Computed values

* VSiC₂ (P3m1), point defect P_Si (site 2 of 3), 1-in-12 replacement: HSE06 DOS within ~0.4 eV of EF 0.212 states/eV per atom
* MoTiSi₄ (C2/m): r²SCAN min. internuclear distance 2.385 Å
* hexagonal GeSb4Te7 (P-3m1), Nb substituting for Sb (site 2 of 2), 1 in 16: r²SCAN total magnetization of the cell 2 μB, highest spin magnetic moment among all atomic sites 1.548 μB
* Hf2ZrNi4Sb4 (I-42m), neutral Sb interstitial, 33-atom cell: r2SCAN+rVV10 calculated largest energy gap near the Fermi level 0.502 eV, calculated electronic gap between occupied and empty levels 0.000 eV
* PbZr3O7 (P21/m): r²SCAN unit-cell edge length a 7.059 Å, b-axis lattice constant 4.005 Å, unit cell dimension c 11.65 Å
* AuPtCa₂N (P4/mmm): HSE06 DOS within ~0.4 eV of EF 0.370 states/eV per atom
* ZnCs₂F₅ (P4/mmm), neutral point defect V_F (5-fold site), 32-atom supercell: r²SCAN mean outward displacement of first-shell atoms from the defect site 0.213 Å, largest displacement of a host atom 0.247 Å
* ZnBeMgTe₃(112̄0) slab (P3m1), 4.2 Å thin film: HISS+SOC calculated bandgap energy 3.23 eV
* Mn5Si3-type Zr₅Si₃ (P6₃/mcm), point defect Au_Zr (8-fold site), 1-in-20 replacement: r2SCAN+rVV10 DOS within ~0.4 eV of EF 0.522 states/eV per atom
* Ag8Ge (I4/mmm), (100) surface, 12.9 Å film: r2SCAN+SOC work function φ 4.11 eV
* V₂NiO₆(001) slab (C2/c), 8.0 Å thin film: HSE06 electron affinity 5.23 eV
* Al₅GaN₄P₂ (Cm), neutral point defect Al_P (site 2 of 2), 24-atom supercell, elemental reference states: PBEsol E_form 3.79 eV
* GaZnNO(010) slab (Pmc2₁), 16.7 Å thin film: HSE12s calculated direct band gap 2.843 eV
* Sn₃Te₂S₂ (P1̄), point defect Sb_Te, 1-in-10 replacement: r2SCAN+D3(BJ) DOS within ~0.4 eV of EF 0.337 states/eV per atom
* D019 Ir₃W, point defect Mg_Ir, 1-in-18 replacement: r²SCAN ΔE_sub 0.79 eV
* Ni₃Fe₂Mn(100) slab (C2/m), 14.9 Å thin film: r²SCAN work function φ 4.08 eV
* Bi₂OS₂ (C2/m), 2D form, 1 ML: r2SCAN+D3(BJ) calculated bandgap energy 2.28 eV [lab value: bulk Bi2OS2 (tetragonal layered, CeOBiS2 type, P4/nmm): band gap 0.99 eV (powder, diffuse reflectance)]
* Cu₃K₂Ge₅O₁₄ (P1̄), point defect Pb_Ge (site 3 of 3), 1-in-5 replacement: HSE06 (remark: doubtful) calculated largest energy gap near the Fermi level 2.484 eV
* Ga₂Te₅ (I4/m), point defect Al_Te (4-fold site), 1-in-20 replacement: r²SCAN unit-cell edge length a 8.098 Å, unit cell dimension c 6.914 Å, average distance from the dopant site to its 4 nearest neighbors 2.760 Å, lattice volume change on a per-atom basis -1.375 %
* RbGeFBr₂ (P2₁/m), point defect Bi_Ge, 1-in-6 replacement: r2SCAN+D3(BJ)-ATM total magnetization of the cell 1 μB, highest spin magnetic moment among all atomic sites 0.134 μB
* Na2BaMgP2O8 (P-3), S substituting for O (5-fold site), 1 in 24: TM (remark: doubtful: it includes the strain energy of another functional's geometry) ΔE_sub 3.20 eV
* Hf2NbAl (Cmcm), neutral Hf interstitial, 32-atom cell: PBEsol DOS within ~0.4 eV of EF 0.894 states/eV per atom
* Zr2Ti2Nb2Ni9 (P1): PBEsol enthalpy of formation -0.26 eV/atom
* Al₃InN₄ (Amm2), neutral point defect V_Al (site 1 of 2), 32-atom supercell: HSE06 (remark: doubtful: the moment doesn't fit the electron count, so bands are partly filled on this k-mesh) calculated largest energy gap near the Fermi level 1.270 eV, calculated electronic gap between occupied and empty levels 0.000 eV, total magnetization of the cell 2 μB, highest spin magnetic moment among all atomic sites 0.629 μB